Computed values

| compound | space group | case | method | volume [Å³ per atom] | measured |
|---|---|---|---|---|---|
| TiTa2Mg | P4/mmm | - | r2SCAN-L | 18 | - |
| SnSi3Ge4 | R3m | - | PBEsol | 23 | - |
| SnCd2Mg | P4/mmm | - | LAK | 24 | - |
| MgGe2S2Se | Immm | - | r2SCAN | 20 | - |
| wurtzite cadmium selenide | - | at 1 GPa | Stillinger-Weber (force field) | 27 | CdSe (P63mc) at ambient pressure: volume 28.05 Å³/atom (diffraction) |
| GeSbS3 | R-3 | - | r2SCAN+D3(BJ) | 24 | - |
| Cd2ZnS2Se | Imm2 | - | PBEsol | 24 | - |
| antiperovskite TlY3C | - | - | rev-vdW-DF2 | 23 | - |
| NiS6F2 | C2/m | - | optB88-vdW | 19 | - |
| Zr2Nb | I4/mmm | - | HSE03+SOC | 21 | - |
| indium monosulfide | I4/mmm | - | PBEsol | 29 | InS (Pnnm): volume 23.29 Å³/atom (diffraction) |
| CoPtCu10 | C2/m | at 6 GPa | r2SCAN | 11 | - |
| SnIn2BeAs2P2 | C2 | at 3 GPa | LDA | 22 | - |
| Sn5Ge2Si3 | R3m | at 2 GPa | PBEsol | 27 | - |
| SnZr2Mg | P4/mmm | - | r2SCAN | 22 | - |
| skutterudite cobalt triantimonide | - | at 1.5 GPa | PET-MAD-S 1.6 (machine-learned potential) | 23 | CoSb3 (Im-3) at ambient pressure: volume 23.05 Å³/atom (diffraction) |
| chalcostibite CuSbS2 | Pnma | +1% uniaxial strain along [001] | r2SCAN+rVV10 | 21 | unstrained CuSbS2 (Pnma): volume 20.69 Å³/atom (diffraction) |
| InTa3 | Pm-3n | - | PET-OMAD-S (machine-learned potential) | 18 | - |
| Ag2NiIr2 | R-3m | - | r2SCAN | 15 | - |
| CsKSe | F-43m | - | HSE06 | 45 | - |
| RhTi2 | I4/mmm | - | PET-OMAD-S (machine-learned potential) | 15 | - |
| Sn2Ti3S5Se5 | P3m1 | at 4 GPa | HSE06+D3(BJ) | 19 | - |
| Sc2NbVSi2 | P-4m2 | - | r2SCAN | 18 | - |
| Ga5Al3Sb7As | Pm | - | HSE06 | 28 | - |